Computed values

Crystal	Symmetry	Method	Volume [Å³/atom]	experiment
Sc$_{6}$SiGe$_{2}$Br$_{6}$	C2/m, monoclinic	r2SCAN+D3(BJ)	24.5	-
PtSn$_{2}$Nb$_{2}$S$_{10}$	Cm, monoclinic	PET-MAD-S 1.6+D3(BJ) (machine-learned potential)	21.6	-
BaCdS$_{2}$	Pnma, orthorhombic	PET-OMat-S+D3(BJ) (machine-learned potential)	26.4	volume 26.38 Å³/atom (diffraction)
NbZn	P4/nmm	HSE03	17.0	-
Ta5Fe	P4/mmm	GGA-PBEsol	16.4	-
SiGe	Pmma, orthorhombic	GGA-PBEsol	21.3	-
Sc$_{8}$AgGa$_{2}$	C2/m, monoclinic	PET-OMAD-S (machine-learned potential)	21.3	-
CoRu3Cu3	Imm2	GGA-PBEsol	12.2	-
Mg2GePbP4	I-4	GGA-PBEsol	24.0	-
SnSiS$_{2}$Se$_{2}$	P-1, triclinic	rev-vdW-DF2	22.8	-
Ag4SnSe5	I4/m	GGA-PBEsol	20.7	-
Zr$_{2}$Nb$_{2}$C$_{3}$	R-3m, rhombohedral	MACE-MPA-0 (machine-learned potential)	13.8	-
Ga2SSeTe	Cc, #9	r²SCAN	27.0	-
AuAlS$_{2}$	C2/c, monoclinic	GGA-PBEsol	18.6	-
Co$_{2}$MgAl	I4/mmm, tetragonal	r2SCAN+rVV10	12.0	-
Al$_{3}$GaS$_{4}$I$_{4}$	Cm, monoclinic	BEEF-vdW	32.7	-